Computed values

Within AM05, a neutral aluminum vacancy in rhombohedral AlRbC2O6 in R-3 (40 atoms/cell) is found to have a theoretical largest energy gap near the Fermi level of 4.478 eV and a theoretical energy separation between the highest filled and lowest empty states of 0.000 eV.

Within HSE06, Re substituting for Sn in 2H-SnS2 in P-3m1 (1 in 9) is found to have a theoretical largest energy gap near the Fermi level of 1.336 eV, a theoretical energy separation between the highest filled and lowest empty states of 1.336 eV, a total magnetic moment per cell of 3 μ_B and a highest spin magnetic moment among all atomic sites of 2.420 μ_B. In experiments on SnS2 (P-3m1), the band gap is 2.22 eV (single crystal, n-type, grown by chlorine vapor transport).

Within PBEsol+D3(BJ), iodine on the tellurium site (site 2 of 2) in monoclinic ordered CdSe0.2Te0.8 in Cm (1 out of 12) is found to have a theoretical largest energy gap near the Fermi level of 0.500 eV and a theoretical energy separation between the highest filled and lowest empty states of 0.000 eV. Experiment gives undoped CdSe0.2Te0.8 (alloy, F-43m) a band gap of 1.43 eV (photoluminescence).

Se substituting for Br (4-fold site) in CsBr3 in Pnma (1 in 24) was studied in PBE0, where its theoretical largest energy gap near the Fermi level equals 2.611 eV, its theoretical energy separation between the highest filled and lowest empty states equals 2.611 eV, its total magnetic moment per cell equals 1 μ_B and its highest spin magnetic moment among all atomic sites equals 0.372 μ_B.